Simulation summary

| compound | space group | system | theory | volume [Å³ per atom] | experiment |
|---|---|---|---|---|---|
| molybdenum | - | - | DFT-PBE | 15.8 | volume = 15.57 Å³/atom (diffraction) |
| BaAl2ZrO6 | R32 | - | SevenNet-l3i5 (machine-learned potential) | 11.1 | - |
| InSbSe2Te | R3m, rhombohedral | - | PBE+D3(BJ) | 27.4 | - |
| PNbS4 | I-4 | - | PBE+D3(BJ) | 23.4 | - |
| AlAg | C2/m, monoclinic | (100) biaxial strain, ε = -0.5% | EAM (force field) | 16.6 | unstrained AlAg (R-3m): volume = 17.18 Å³/atom (diffraction) |
| CoPd | Cmmm, orthorhombic | +2% uniaxial strain parallel to [001] | EAM (force field) | 13.2 | - |
| strontium subnitride | R-3m, rhombohedral | -0.5% uniaxial strain parallel to [0001] | DFT-PBE | 30.4 | - |
| ruthenium(VIII) oxide | C2/c, monoclinic | (100) biaxial strain, ε = -1.5% | rev-vdW-DF2 | 15.0 | - |
| Bi3Te2S | P-3m1, trigonal | (0001) biaxial strain, ε = -2.4% | PBE+D3 | 31.7 | - |
| MgZnAsCl | P3m1, trigonal | 3 GPa | DFT (LDA) | 21.2 | - |
| In4P2AsSb | Pmm2, orthorhombic | - | DFT-r2SCAN | 28.6 | - |
| NiFe | R-3m, rhombohedral | (0001) biaxial strain, ε = -1.6% | DFT-PBE | 11.1 | unstrained NiFe (P4/mmm): volume = 11.49 Å³/atom (diffraction) |